DFT results

ferric fluoride [#71]; PBE+U; net moment: 0.0 μB per atom
ScNiB2 [Pnma]; GGA-PBE; energy of formation: -0.6 eV per atom
Cs2Si2Se5 [#121]; HSEsol; calculated band gap: 3.1 eV
La2GeI2 [#166]; r2SCAN+rVV10; volume: 38 Å³ per atom [measured: volume 37.51 Å³/atom (diffraction)]
Co7Al intermetallic [#187]; r²SCAN; density: 8.34 g/cm³; energy above competing phases: 99 meV/atom; cohesive energy: 4.62 eV/atom; states at Fermi level: 0.78 per eV per atom
Li6Mn4As5 [C2]; r²SCAN; density: 3.90 g/cm³; cohesive energy: 3.13 eV/atom; states at Fermi level: 0.206 per eV per atom
Sr2Th3Pa2O13 [R3m]; r²SCAN; energy of formation: -3.9 eV per atom
rubidium hexafluorocobaltate(III) [#71]; r2SCAN+U; energy of formation: -2.7 eV per atom
NaLi3Co2Ga6 [P6/mmm], no spin; r²SCAN; density: 5.55 g/cm³; cohesive energy: 2.85 eV/atom; states at Fermi level: 0.412 per eV per atom
Sr2SiS4 [P21/m]; HSE06; calculated band gap: 4.0 eV [measured: optical gap 4.35 eV (roughly, the onset of absorption, at an unstated temperature, by diffuse reflectance, on a powder)]
PdCrO4 (palladium chromium oxide) [#63]; r2SCAN+rVV10; net moment: 0.0 μB per atom
La2MgReO6 (lanthanum magnesium rhenium oxide) [#14]; r²SCAN; density: 7.72 g/cm³; energy above competing phases: 90 meV/atom; cohesive energy: 6.37 eV/atom
rhombohedral AlBiO3, gap: HSE06, wavelength: 589, thickness: 500; r2SCAN+D4 with independent particles and HSE06's gap, where absorption reaches 1 per μm; photon energy at which absorption reaches 1 per μm: 4.11 eV
NHS2F6 [P1]; rev-vdW-DF2; energy above competing phases: 114 meV/atom
Li2NpN2 (lithium neptunium nitride) [#164]; r²SCAN; bulk modulus: 122 GPa
Ag2PdCl6 (silver palladium chloride) [#12]; r²SCAN; volume: 24 Å³ per atom
V2O3F [#63]; r2SCAN+U+rVV10; density: 4.49 g/cm³; energy above competing phases: 4 meV/atom [measured: V2O3F (rutile, P42/mnm): density 4.57 g/cm³ (X-ray density, X-ray cell)]
Be2ReBC [#194], no spin; r²SCAN; density: 9.06 g/cm³; cohesive energy: 5.87 eV/atom; states at Fermi level: 0.08 per eV per atom
VTl2Br4F2 [#139]; r²SCAN; strongest hopping in the frontier d bands: 0.035 eV; spread of the frontier d orbitals' levels: 0.00 eV; width of the frontier d band: 0.58 eV; dimensions in which the strong hoppings join the ions: 3
Mn2Al3 intermetallic [#213]; r²SCAN; volume: 14 Å³ per atom
NiV3S6 (nickel vanadium sulfide) [#2], no spin; r²SCAN; energy of formation: -0.9 eV per atom
CaNiO3 (calcium nickel oxide) [#148], no spin; r²SCAN; volume: 11 Å³ per atom
YbMgSn intermetallic [#62]; r²SCAN; bulk modulus: 47 GPa
LiPrPtSn intermetallic [#216], start: r²SCAN; G₀W₀@r2SCAN (remark: 4f levels left out); least direct gap by G0W0 from r2SCAN: 1.51 eV; excess of the least direct gap over the band gap by G0W0 from r2SCAN: 0.64 eV
Lu2SbSe3I3 [#8], gap: HSE06, wavelength: 589, thickness: 500; an independent-particle absorption spectrum (r2SCAN, shifted to HSE06's gap); Abbe number: 5.3
Ca2Mg3CdN4 (calcium magnesium cadmium nitride) [#156]; HSE06; calculated least direct gap: 1.82 eV
Tb3InN (terbium indium nitride) [#221]; GGA-PBE; density: 8.83 g/cm³; energy above competing phases: -108 meV/atom; states at Fermi level: 0.37 per eV per atom
Co2AsO4F [#141]; r²SCAN; volume: 12 Å³ per atom
CuAu-ordered copper indium ditelluride; GGA-PBE; net moment: 0.0 μB per atom
Tb2TaB6 [P6/mmm]; GGA-PBE (remark: 4f moments left out); net moment: 0.0 μB per atom
Fe4SiO9PF [#9]; r2SCAN+U; spin polarisation of a current along its best direction: 0.0 %; largest altermagnetic splitting: 0.00 eV; mean altermagnetic splitting: 0.000 eV; lead of the best altermagnetic order over the best other: -3.3 meV per magnetic atom
K4SeBr2 [#166]; G0W0 with the Bethe-Salpeter equation (from r2SCAN); energy of the lowest direct exciton by G0W0 and the Bethe-Salpeter equation: 3.78 eV; calculated binding energy of the exciton that the optical gap counts: 0.96 eV